Computed values

| crystal | symmetry | system | functional | remark | result | experimental value |
|---|---|---|---|---|---|---|
| SnZr3Ba4O12 | P4/mmm | - | rigid-ion Morse (force field) | - | elastic tensor component C44 85.97 GPa; isotropic Poisson ratio (VRH) 0.255; aggregate compressional wave velocity VP 6.929 km/s; vt (polycrystal) 3.974 km/s; θD from the mean sound velocity 537.6 K | - |
| Co2Li9Ca | P6/mmm | - | PET-OMat-S (machine-learned potential) | - | elastic tensor component C44 5.83 GPa; isotropic Poisson ratio (VRH) 0.298; aggregate compressional wave velocity VP 4.301 km/s; vt (polycrystal) 2.307 km/s; θD from the mean sound velocity 294.4 K | - |
| ordered HfS0.5Se1.5 | P3m1 | - | MACE-MPA-0+D3(BJ) (machine-learned potential) | - | elastic tensor component C44 10.67 GPa | - |
| FeMnCaP2 | I-4m2 | - | SevenNet-0 (machine-learned potential) | - | elastic tensor component C44 49.80 GPa | - |
| B2 YMg | Pm-3m | - | DFT-PBEsol | - | elastic tensor component C44 40.03 GPa; isotropic Poisson ratio (VRH) 0.291 | C44 39 GPa |
| Mo | Im-3m | - | DFT-PBEsol | - | elastic tensor component C44 106.0 GPa; isotropic Poisson ratio (VRH) 0.307; aggregate compressional wave velocity VP 6.569 km/s; vt (polycrystal) 3.468 km/s; θD from the mean sound velocity 464.5 K | C44 111 GPa (single crystal, 298 K), Poisson's ratio 0.32, longitudinal speed of sound 6475 m/s (293 K), transverse speed of sound 3350 m/s (298 K), Debye temperature 460 K (calorimetric, natural isotopic composition) |
| Au | Fm-3m | - | DFT-PBE | - | elastic tensor component C44 27.78 GPa; isotropic Poisson ratio (VRH) 0.435; aggregate compressional wave velocity VP 3.029 km/s; vt (polycrystal) 1.029 km/s; θD from the mean sound velocity 133.2 K | C44 42 GPa (fcc), Poisson's ratio 0.42 (fcc, as drawn), longitudinal speed of sound 3.24 km/s (polycrystal, 295 K), transverse speed of sound 1200 m/s (293 K, hard-drawn), Debye temperature 164 K (calorimetric, from T-cubed law below 20 K) |
| Al2CuAgSe4 | I-4 | - | MACE-MPA-0+D3(BJ) (machine-learned potential) | - | elastic tensor component C44 24.77 GPa; isotropic Poisson ratio (VRH) 0.370; aggregate compressional wave velocity VP 4.255 km/s; vt (polycrystal) 1.931 km/s; θD from the mean sound velocity 228.4 K | - |
| NbP | I4_1md | - | DFT-r2SCAN | - | elastic tensor component C44 108.2 GPa; isotropic Poisson ratio (VRH) 0.257; aggregate compressional wave velocity VP 7.339 km/s; vt (polycrystal) 4.199 km/s; θD from the mean sound velocity 551.6 K | C44 109 GPa (tetragonal non-centrosymmetric, single crystal, 77 K, ultrasound pulse-echo) |
| ordered CaCl0.4Br1.6 | P4/n | - | PET-OMAD-S (machine-learned potential) | - | elastic tensor component C44 14.11 GPa; isotropic Poisson ratio (VRH) 0.287; aggregate compressional wave velocity VP 3.762 km/s; vt (polycrystal) 2.056 km/s; θD from the mean sound velocity 228.9 K | - |
| PdCo3Si4 | R3 | - | GFN1-xTB (tight binding) | - | elastic tensor component C44 59.43 GPa | - |
| Sc2InN3 | P-3m1 | - | PET-MAD-S 1.6+D3(BJ) (machine-learned potential) | - | elastic tensor component C44 113.6 GPa; isotropic Poisson ratio (VRH) 0.226; aggregate compressional wave velocity VP 8.030 km/s; vt (polycrystal) 4.779 km/s; θD from the mean sound velocity 696.7 K | - |
| HfZrAlN3 | P3m1 | - | PET-OMat-S (machine-learned potential) | - | elastic tensor component C44 146.5 GPa; largest normal-mode wavenumber at the simulation cell's Brillouin-zone center 651.2 1/cm; isotropic Poisson ratio (VRH) 0.255; aggregate compressional wave velocity VP 7.067 km/s; vt (polycrystal) 4.056 km/s; θD from the mean sound velocity 605.0 K | - |
| wurtzite AlN | P6_3mc | - | PET-OMat-S (machine-learned potential) | - | elastic tensor component C44 110.5 GPa | C44 118 GPa |
| PbSiGe2 | P-4m2 | - | DFT-PBE | doubtful: differences from other cells or methods may come from unequal k-meshes, smearings or other settings | elastic tensor component C44 35.78 GPa; isotropic Poisson ratio (VRH) 0.256; aggregate compressional wave velocity VP 3.896 km/s; vt (polycrystal) 2.232 km/s; θD from the mean sound velocity 245.4 K | - |
| Li3In | Fm-3m | - | DFT-PBE | - | elastic tensor component C44 27.12 GPa; isotropic Poisson ratio (VRH) 0.259 | - |
| wurtzite SiGe | P63mc | - | Tersoff (force field) | - | elastic tensor component C44 51.33 GPa; isotropic Poisson ratio (VRH) 0.230; empirical-model Hv 8.599 GPa; aggregate compressional wave velocity VP 6.425 km/s; vt (polycrystal) 3.806 km/s; θD from the mean sound velocity 453.0 K | - |
| Ag3Ca3P2As | P-6 | - | DFT-PBEsol | doubtful | elastic tensor component C44 52.42 GPa; isotropic Poisson ratio (VRH) 0.242; aggregate compressional wave velocity VP 5.133 km/s; vt (polycrystal) 2.993 km/s; θD from the mean sound velocity 366.1 K | - |
| ordered AlP0.6As0.4 | R3m | - | PET-OMat-S (machine-learned potential) | - | elastic tensor component C44 38.32 GPa | - |
| MoNi2Al | Fm-3m | - | DFT-PBEsol | - | elastic tensor component C44 109.1 GPa; isotropic Poisson ratio (VRH) 0.397 | - |
| MgS3 | P-42_1m | - | WC | - | elastic tensor component C44 -4.42 GPa | - |
| rock-salt YSe | Fm-3m | - | DFT-r2SCAN | - | elastic tensor component C44 16.58 GPa | - |
| Ni2Sr2O5 | P4/mmm | - | SevenNet-l3i5 (machine-learned potential) | - | elastic tensor component C44 34.47 GPa | - |
| HfSiC2 | P3m1 | - | PET-MAD-S 1.6 (machine-learned potential) | - | elastic tensor component C44 52.29 GPa; isotropic Poisson ratio (VRH) 0.286 | - |
| ZnSnO3 | R32 | - | rigid-ion Morse (force field) | - | elastic tensor component C44 74.63 GPa; isotropic Poisson ratio (VRH) 0.296; aggregate compressional wave velocity VP 6.143 km/s; vt (polycrystal) 3.308 km/s; θD from the mean sound velocity 492.2 K | - |
| SrTe2 | I4/mcm | - | DFT-PBEsol | - | elastic tensor component C44 21.82 GPa; isotropic Poisson ratio (VRH) 0.259; aggregate compressional wave velocity VP 3.388 km/s; vt (polycrystal) 1.932 km/s; θD from the mean sound velocity 198.4 K | - |
| GaRbSiO4 | P6_3 | - | MACE-MPA-0 (machine-learned potential) | - | elastic tensor component C44 30.57 GPa; isotropic Poisson ratio (VRH) 0.259; aggregate compressional wave velocity VP 5.452 km/s; vt (polycrystal) 3.109 km/s; θD from the mean sound velocity 406.6 K | - |
| ordered Cd0.5Hg0.5Te | P-4m2 | - | DFT-PBEsol | - | elastic tensor component C44 19.95 GPa; isotropic Poisson ratio (VRH) 0.349; aggregate compressional wave velocity VP 2.966 km/s; vt (polycrystal) 1.427 km/s; θD from the mean sound velocity 146.8 K | - |
| MgBr2 | R-3m | on the lattice of MgCl2 | PET-MAD-S 1.6+D3(BJ) (machine-learned potential) | - | elastic tensor component C44 21.14 GPa; isotropic Poisson ratio (VRH) 0.299 | - |
| ScGaAl2N4 | P-42m | - | SevenNet-0+D3(BJ) (machine-learned potential) | - | elastic tensor component C44 104.7 GPa | - |
| wurtzite InSb | - | - | DFT-PBE | - | elastic tensor component C44 15.65 GPa; isotropic Poisson ratio (VRH) 0.279; empirical-model Hv 2.870 GPa; aggregate compressional wave velocity VP 3.396 km/s; vt (polycrystal) 1.879 km/s; θD from the mean sound velocity 187.9 K | InSb (F-43m): Poisson's ratio 0.298 (isotropic average of measured elastic constants), longitudinal speed of sound 3.59 km/s (293 K), transverse speed of sound 1.91 km/s (293 K); InSb (sphalerite, F-43m): Vickers hardness 2.2 GPa (50 g load); InSb (zincblende, F-43m): Debye temperature 208 K (from elastic constants, referred to 0 K) |
| rutile NbO2 | - | - | MACE-MPA-0 (machine-learned potential) | - | elastic tensor component C44 69.62 GPa; isotropic Poisson ratio (VRH) 0.357; aggregate compressional wave velocity VP 7.602 km/s; vt (polycrystal) 3.582 km/s; θD from the mean sound velocity 521.0 K | NbO2 (tetragonal, I41/a): Poisson's ratio 0.319 (296 K, Hill average from single-crystal constants, ultrasonic pulse), longitudinal speed of sound 7.877 km/s (298 K, Hill average from single-crystal constants, ultrasonic pulse), transverse speed of sound 4.041 km/s (296 K, Hill average from single-crystal constants, ultrasonic pulse), Debye temperature 594.8 K (296 K, from elastic constants, Hill average of measured single-crystal constants) |